Computed values

| Compound | Symmetry | Case | Method | Remark | Result | measured |
|---|---|---|---|---|---|---|
| cadmium thioindate | R-3m, No. 166 | on the lattice of CdBi2S4 | rev-vdW-DF2 | - | mean electron effective mass 0.36 electron masses | unstrained CdIn2S4 (phase not stated): electron mass 0.19 m_e (70 to 500 K, Hall and Seebeck effects) |
| Hf4CuAl | P4/mmm, No. 123 | - | PET-OMat-S (machine-learned potential) | - | bulk modulus 109 GPa | - |
| Na2MoF6 | P-31m, No. 162 | -0.75% biaxial strain in the (10-10) plane | GGA-PBEsol | - | density of states within about 0.2 eV of the Fermi level 0.885 states/eV per atom; spin polarisation near the Fermi level 100 %; largest spin moment on one atom 1.687 μB | - |
| InScTl2Se4 | P2/m | - | GGA-PBEsol | - | bulk modulus 48 GPa | - |
| Sc8AsP3S4 | R-3m, No. 166 | - | r²SCAN | - | formation energy -1.97 eV per atom | - |
| C4H7BrClNS2 | Cc | at 0.5 GPa | HSE06+D3 | - | calculated smallest direct gap 3.594 eV | - |
| SnMo2Se4Te2 | Cm | - | r2SCAN+rVV10 | - | formation energy -0.33 eV per atom | - |
| Ta6InSn | Pm-3, No. 200 | - | GGA-PBEsol | - | formation energy 0.02 eV per atom | - |
| Cu2HgSnSe2Te2 | P1, No. 1 | P1 order with 50% unlike pairs | DFT-LDA | doubtful: it includes the strain energy of another functional's geometry | energy relative to the C2 order 48.80 meV/atom | - |
| TiPdGe | F-43m, No. 216 | - | SevenNet-0 (machine-learned potential) | - | volume 17.7 Å³ per atom | TiPdGe (P-62m): volume 15.52 Å³/atom (293 K, diffraction) |
| C3H5NS2 | P-1 | at 4.5 GPa | r2SCAN+D3(BJ) | - | hole mass (harmonic mean over directions) 0.948 m_e | - |
| LiZrNO | Pmmn | - | GGA-PBEsol | doubtful | hole mass (harmonic mean over directions) 0.456 m_e | - |
| As2S2Se | R3m, No. 160 | - | HLE17 | - | calculated smallest direct gap 1.181 eV | - |
| CoPt3 | P4/nmm, No. 129 | - | r2SCAN+rVV10 | doubtful: it includes the strain energy of another functional's geometry | formation energy -0.03 eV per atom | - |
| scheelite-type calcium molybdenum oxide | I41/a, No. 88 | +1% biaxial strain in the (001) plane | SCAN | - | calculated smallest direct gap 3.735 eV | unstrained CaMoO4 (I41/a): band gap 4.76 eV (single crystal, optical absorption edge) |
| Ni3O4 | Cmmm | +1.5% biaxial strain in the (001) plane | PET-OMAD-S (machine-learned potential) | - | energy relative to the unstrained cell 3.113 meV/atom; mean in-plane stress, positive in tension 3.486 GPa | - |